{"compound": "PoSe3", "space_group": "No. 164", "system": "(0001) surface", "method": "r2SCAN+rVV10", "IP [eV]": 6.11}
{"compound": "PH2F3", "space_group": "Imm2", "method": "r2SCAN+rVV10", "G-modulus [GPa]": 6, "Young's modulus E [GPa]": 16}
{"compound": "CeTa3Se6", "space_group": "P6322", "system": "temperature: 300", "method": "DFT (r2SCAN)", "four-phonon scattering rate of heat-carrying phonons normalized to their total rate at room temperature (Boltzmann equation, r2SCAN functional) [%]": 2.7, "r2SCAN BTE mean free path Λ50 at 50% thermal conductivity accumulation at room temperature [nm]": 62.6}
{"compound": "C2MoNTi2", "space_group": "No. 194", "method": "DFT (r2SCAN)", "incompressibility [GPa]": 307}
{"compound": "CaCd2P2", "space_group": "P-3m1", "method": "an optimally tuned hybrid with spin-orbit coupling", "calculated band-gap energy [eV]": 1.54, "experimental value": "band gap = 1.58 eV (powder, photoluminescence)"}
{"compound": "F11Ga3N2O2", "space_group": "No. 15", "method": "r2SCANh", "calculated direct band gap [eV]": 4.70, "calculated density [g/cm³]": 3.62, "E_hull (compound itself excluded from the hull) [meV per atom]": -13}
{"compound": "Ba7O16", "space_group": "No. 139", "method": "r2SCAN+rVV10", "calculated density [g/cm³]": 5.14, "E_hull (compound itself excluded from the hull) [meV per atom]": 75, "atomization energy per atom [eV per atom]": 4.57, "total density of states (TDOS) at EF [per eV per atom]": 0.51}
{"compound": "Hg3STe2", "space_group": "No. 44", "method": "r2SCAN+rVV10", "formation energy [eV per atom]": -0.16}
{"compound": "Sb2Se2S", "space_group": "Pnma", "method": "r2SCAN+rVV10", "G-modulus [GPa]": 14, "Young's modulus E [GPa]": 35}
{"compound": "Al2BiSe4", "space_group": "No. 126", "method": "hybrid DFT (HSE06)", "calculated band-gap energy [eV]": 3.02}
{"compound": "Hg3O12SrTi4", "space_group": "No. 204", "method": "HSEsol", "calculated band-gap energy [eV]": 3.02}
{"compound": "CaO9V4", "space_group": "No. 85", "method": "r2SCAN+U", "incompressibility [GPa]": 65}